DFT results

Calculations on the (101) surface of SrRh2As2 (space group I4/mmm) (19.1 Å film) with PBEsol yield a calculated band gap of 0.0 eV.
Calculations on a (010)-oriented surface of Ba2ThAg2Se5 (space group #12) (6.5 Å film) with MS1 yield a calculated band gap of 1.3 eV.
Calculations on a (110)-oriented surface of Ni5CuAl4 (space group #123) (4.1 Å film) with HSE06 yield a calculated band gap of 0.0 eV.
With PBEsol, we obtain for W6Si3C2N (space group #3) a calculated band gap of 0.0 eV.
With LDA, we obtain for Li3PrSb2 (space group P-3m1) a calculated band gap of 0.0 eV.
With HSE06, we obtain for a (100)-oriented surface of ScRuNiSi2 (space group #119) (5.8 Å film) a calculated band gap of 0.0 eV.
With HSE06, we obtain for AgPb2ClBr4 (space group C2/m) a calculated band gap of 3.0 eV.
Calculations on a (100)-oriented surface of Cs2MoOCl5 (space group #107) (14.3 Å film) with HSE12s yield a calculated band gap of 3.0 eV.
Calculations on ordered Hf0.5Zr0.5B2 (space group #191) with WC yield a calculated band gap of 0.0 eV.
With HSE06, we obtain for Sc5TiIn6 (space group Immm) a calculated band gap of 0.0 eV.
Calculations on Ir2Si (space group #62) with N12-SX yield a calculated band gap of 0.0 eV.
With PBEsol, we obtain for a (101)-oriented slab of Mg2HfZn3 (about 12 Å thick ({310} on the underlying cubic axes), with In for the outermost Mg) a calculated band gap of 0.0 eV.
With SCAN+rVV10, we obtain for the (101) surface of RuNi4Al5 (space group P4/m) (10.7 Å film) a calculated band gap of 0.0 eV.
Calculations on a (100)-oriented surface of BeZn3Se4 (space group #121) (5.5 Å film) with r²SCAN yield a calculated band gap of 1.1 eV.
Calculations on Pb2CdS2Se (space group #1) with HISS yield a calculated band gap of 1.7 eV.
Calculations on PdHg (space group #198) with HSEsol+SOC yield a calculated band gap of 0.0 eV.
With r²SCAN, we obtain for Ca4InSb (space group #123) a calculated band gap of 0.0 eV.
With r²SCAN, we obtain for rock-salt HgS (space group Fm-3m) a calculated band gap of 0.0 eV. Experimentally, HgS (P3221) has a band gap of 2.0 eV.
Calculations on a (11-20)-oriented surface of YInSn (space group #156) (6.9 Å film) with vdW-DF-cx yield a calculated band gap of 0.0 eV.
Calculations on an ultrathin sheet of TaGaOCl4 (space group #5) (2 layers) with HISS+SOC yield a calculated band gap of 3.1 eV.
Calculations on a (11-20)-oriented surface of CoPdCuSn (space group #156) (5.8 Å film) with HSE06 yield a calculated band gap of 0.0 eV.
With HSE06, we obtain for Cu3AgPb2Te6 (space group #1) a calculated band gap of 0.0 eV.
With HSE06, we obtain for Ge2Si3C3 (space group #6) a calculated band gap of 0.0 eV.
Calculations on ZnTiO3 (space group #2) with optB86b-vdW yield a calculated band gap of 3.3 eV. When ZnTiO3 (R-3) is measured, the band gap is 3.1 eV.
With HSE06, we obtain for a (100)-oriented surface of CdSnWO6 (space group #102) (9.7 Å film) a calculated band gap of 3.9 eV.
Calculations on ZrGeO4 (space group #88) with DD-r²SCANH yield a calculated band gap of 6.7 eV.
With MS0, we obtain for Zr3Pt2NiAl3 (space group #189) a calculated band gap of 0.0 eV.
Calculations on a (100)-oriented surface of CaTiN2 (space group #59) (3.6 Å film) with HISS yield a calculated band gap of 2.9 eV.
Calculations on Na2ZrCl6 (space group #148) with HSE06+D3(BJ) yield a calculated band gap of 4.9 eV.
With HSE12s, we obtain for a (110)-oriented surface of Ti4Ru5Ga (space group #123) (4.3 Å film) a calculated band gap of 0.0 eV.
Calculations on a (111)-oriented surface of Mg2Sc6O (space group #225) (20.8 Å film) with HSE06 yield a calculated band gap of 0.0 eV.
With HISS, we obtain for a (010)-oriented surface of YGe2NbO6 (space group #38) (9.3 Å film) a calculated band gap of 4.3 eV.